First-principles data

[r²SCAN] scheelite-type barium tungsten oxide, +2.25% shear strain between [001] and [110] (remark: doubtful): directional harmonic mean hole mass ⟨1/m_h*⟩⁻¹ = 3.056 mₑ
[HSE] SnPd₄In [Cmmm]: mean atomic volume = 17 Å³ per atom
[r²SCAN] monoclinic Y2O3 [C2/m], at 5 GPa: CBM effective mass = 1.16 mₑ
[HSE] Pt₃Al₄ [R-3m], on the lattice of Rh3Al4: theoretical E_gap = 0.0 eV
[HSE] In2Ga5PSb6 [R3m]: theoretical E_gap = 0.0 eV
[HSE03] CoFe₅ [Amm2], on the lattice of CoNi5: total magnetic moment per atom = 2.7 μ_B/atom
[AM05] vanadium hemicarbide (V₂C) [P-3m1] (remark: without LO-TO splitting): highest phonon wavenumber at q = 0 (without LO–TO splitting) = 708 cm^-1
[MEAM (force field)] Pt₃Cu₄ [R3m]: mean atomic volume = 14 Å³ per atom
[HSE] stannous oxide (SnO) [Pca2₁], -1.5% uniaxial strain along [100]: CBM effective mass = 0.44 mₑ
[Stillinger-Weber (force field)] HgCd6Te7 [I-4m2]: compression modulus = 43 GPa
[r²SCAN] MgHfZnCd [Pmmm]: a = 3.585 Å, cell length b = 4.526 Å, c = 4.687 Å, density = 8.311 g/cc, mean nearest-neighbour distance = 2.887 Å
[r²SCAN] SrZnBiF [P4/nmm], +1.5% biaxial strain in the (001) plane: ε_⊥ (normal to the (001) plane) = -1.758 %
[BLYP] V₅Ru₄Ni [P4/mmm] (remark: doubtful: it includes the strain energy of another functional's geometry): ΔH_f = -0.2 eV per atom
[DFT-LDA] Ba5Bi2OSe [P4/mmm]: optical transition energy (median) = 2.881 eV
[PET-MAD-S 1.6 (machine-learned potential)] In4Ga2Sb3As3 [P-4m2]: mean atomic volume = 30 Å³ per atom
[HSE] ScIn₃AlN₅ [Imm2]: ΔH_f = -0.5 eV per atom
[r²SCAN] Sc2SnN [P63/mmc]: density of states within about 0.2 eV of the Fermi energy = 0.310 states/eV per atom
[HISS] C₄H₁₁NO₂S [Pmn2₁]: theoretical E_gap = 8.6 eV
[r²SCAN] ordered Sn₀.₅Ge₀.₅O₂ [I-4]: mean atomic volume = 19 Å³ per atom
[GGA-PBEsol] RuNi₃Cu₄ [Cmm2], +2.25% shear strain between [010] and [100]: mean nearest-neighbour distance = 2.460 Å, minimum distance from Ru to its nearest neighbors = 2.434 Å, maximum first-shell Ru–neighbour separation r_max = 2.605 Å
[HISS] C₆H₆IP [P2₁/m]: theoretical E_gap = 3.9 eV
[rVV10] C₂₀H₁₇N₃O₃ [P1]: theoretical direct gap E_g,dir = 2.768 eV
[PET-OMat-S (machine-learned potential)] MgCo₂BiO₆ [R3], at 4 GPa: mean atomic volume = 10 Å³ per atom
[r²SCAN] iron tetraboride (FeB₄) [Pnnm], -1.5% biaxial strain in the (001) plane: a = 4.447 Å, cell length b = 5.175 Å, c = 3.028 Å, density = 4.722 g/cc, mean nearest-neighbour distance = 1.735 Å, minimum distance from B to its nearest neighbors = 1.677 Å; vs experiment: FeB4 (Pnnm): a = 4.579, b = 5.298, c = 2.999 Å (diffraction, on the paper's own axes)
[HSE] HfRu₆Sn [P4/mmm] (remark: doubtful: it includes the strain energy of another functional's geometry): ΔH_f = 0.0 eV per atom
[GFN1-xTB (tight binding)] TiCo₂NiSi₅ [P3m1]: mean atomic volume = 14 Å³ per atom
[GGA-PBEsol] MgLa₃N [Pmmm]: mean atomic volume = 27 Å³ per atom
[GGA-PBEsol] CeInOSe₂ [P4/nmm]: mean atomic volume = 21 Å³ per atom
[GGA-PBEsol] HfSiO4 [Cmmm]: CBM effective mass = 0.53 mₑ
[DFT-LDA] As2Sb2STe5, sheet (remark: doubtful: it includes the strain energy of another functional's geometry): ΔH_f = 0.0 eV per atom
[r2SCAN+D3(BJ)] GeCl₃ [R-3], at 1 GPa: onset energy of strong light absorption (abs. coeff. 10/μm) = 4.058 eV, optical reflectance for 589 nm light = 9.923 %, 589 nm refractive index = 1.920, k (589 nm) = 0.000, 193 nm refractive index = 2.188, k (193 nm) = 0.681
[PET-OMat-S (machine-learned potential)] MgCoPt₂B [P4/mmm]: ΔH_f = -0.4 eV per atom